{"formula": "pyrite-type platinum dibismuthide (110) surface", "xc": "r2SCAN meta-GGA", "γ_surf [J/m^2]": 0.7}
{"formula": "cubic barium zirconium oxide", "sg": "Pm3̄m", "xc": "HSE06 hybrid DFT", "calculated energy gap [eV]": 4.7, "measured": "band gap 5.02 eV (powder, diffuse reflectance)"}
{"formula": "orthorhombic La₃Zn₉Al₂", "sg": "Immm", "xc": "r²SCAN+rVV10", "formation enthalpy [eV per atom]": -0.4}
{"formula": "Sc3SiN2", "sg": "P63/mmc", "xc": "r²SCAN+rVV10", "formation enthalpy [eV per atom]": -1.7}
{"formula": "cubic Ni₂HfGe", "sg": "Fm3̄m", "xc": "r2SCAN meta-GGA", "formation enthalpy [eV per atom]": -0.5}
{"formula": "LiNi6Ga6", "sg": "P6/mmm", "case": "(11-22) surface, no spin", "xc": "r2SCAN meta-GGA", "work function Φ [eV]": 4.2}
{"formula": "tetragonal ordered Cd₀.₅Zn₀.₅Te", "sg": "I4̄2d", "xc": "an optimally tuned hybrid (PBE-based, with a spin-orbit correction)", "calculated Eg,dir − Eg,fund (OT hybrid functional) [eV]": 0.00}
{"formula": "monoclinic Hf₂ZrN₄", "sg": "C2/m", "xc": "r²SCANh", "net magnetic moment μ [μ_B/atom]": 0.0}
{"formula": "monoclinic MnGa₂F₆ (301̄) surface", "sg": "C2/c", "xc": "r2SCAN meta-GGA", "γ_surf [J/m^2]": 0.5}
{"formula": "2H-NbTe2", "sg": "P63/mmc", "xc": "r²SCAN+rVV10", "density [g/cc]": 7.02, "decomposition energy (negative if stable) [meV atom⁻¹]": -48, "cohesive energy per atom [eV per atom]": 4.47, "D(EF) [per eV per atom]": 0.47, "measured": "NbTe2 (hexagonal): density 7.6 g/cm³ (298 K)"}
{"formula": "hexagonal FeNb₄S₈ (0001) surface", "sg": "P6₃/mmc", "xc": "RPBE", "O adsorption energy (RPBE) [eV]": 1.29, "CO adsorption energy (RPBE) [eV]": -1.07, "relative adsorption energy Ead(O) − Ead(CO) at the RPBE level [eV]": 2.36}
{"formula": "monoclinic Sc₄V₂₃GaGe₂₄", "sg": "C2", "xc": "r2SCAN meta-GGA", "formation enthalpy [eV per atom]": -0.4}
{"formula": "Ca3MoO6", "sg": "R-3", "case": "(12-32) surface", "xc": "r²SCAN+rVV10", "γ_surf [J/m^2]": 1.2}
{"formula": "orthorhombic Cu₂MgSiSeS₃ (110) surface", "sg": "Pmn2₁", "xc": "r2SCAN meta-GGA", "γ_surf [J/m^2]": 0.3}
{"formula": "tetragonal CuCd₂InS₄", "sg": "I4̄2m", "xc": "an optimally tuned hybrid with spin-orbit coupling", "calculated energy gap [eV]": 1.7}
{"formula": "triclinic Li₈Nb₂O₉", "sg": "P1̄", "xc": "r2SCAN meta-GGA", "mean atomic volume [A^3/atom]": 9}